1. rhombohedral YFrS2 in R-3m: HISS volume 29.6 Å³ per atom
2. orthorhombic AlHf4GeB2 in Amm2: PBEsol volume 17.1 Å³ per atom
3. orthorhombic Hf2AgLiSc2Se8 in Imm2: PET-MAD-S 1.6 (machine-learned potential) volume 24.6 Å³ per atom
4. SrMgPdSi2 in I-4m2: PBEsol volume 19.3 Å³ per atom
5. orthorhombic RbI3 in Pnma: r2SCAN volume 45.7 Å³ per atom
6. hexagonal Ti6Ge2Pt in P-62m: PBEsol volume 16.0 Å³ per atom
7. trigonal MnTlAsI6 in P312: PET-OMat-S (machine-learned potential) volume 41.9 Å³ per atom
8. MoInO4 in I41md: PBEsol volume 12.0 Å³ per atom
9. orthorhombic Ti2HfO in Cmmm: PBEsol volume 14.2 Å³ per atom
10. monoclinic NiPd5 in C2/m: r2SCAN volume 14.4 Å³ per atom
11. orthorhombic SnWTa2 in Ama2: PBEsol volume 17.5 Å³ per atom
12. La3Pt2Si4 in C2/m: r2SCAN+SOC volume 22.2 Å³ per atom
13. K2NiF4 in I4/mmm: PET-OMat-S (machine-learned potential) (remark: not the ground state) volume 15.6 Å³ per atom [experiment: volume = 15.06 Å³/atom (diffraction)]
14. tetragonal WTi2P2 in P4/mbm: PET-OMAD-S (machine-learned potential) volume 13.7 Å³ per atom
15. monoclinic ZrHf2N in C2/m: r2SCAN volume 17.6 Å³ per atom
16. IrPdNi2Si2 in P4mm: vdW-DF-cx volume 12.5 Å³ per atom
17. trigonal ordered Mg2Si0.5Ge0.5O4 in P3m1: r2SCAN volume 10.7 Å³ per atom
18. weberite-type TaY3O7 in C222_1: OFR2 volume 13.1 Å³ per atom [experiment: volume = 13.17 Å³/atom (diffraction)]
19. orthorhombic SnCd2Pd3Gd3 in Amm2: PET-OMat-S (machine-learned potential) volume 22.7 Å³ per atom
20. HfZr3Pt4Al2Bi2 in C2: r2SCAN volume 21.4 Å³ per atom
21. orthorhombic Au2KPSe4 in I222: PBEsol volume 26.9 Å³ per atom
22. orthorhombic PtReHf2 in Cmmm: BEEF-vdW volume 18.0 Å³ per atom
23. rhombohedral Ag3Cs3As2 in R-3m: PBEsol volume 31.8 Å³ per atom
24. hexagonal GaMg2 in P-62m: PET-OMAD-S (machine-learned potential) volume 19.7 Å³ per atom [experiment: GaMg2 (P-62c): volume = 20.15 Å³/atom (diffraction)]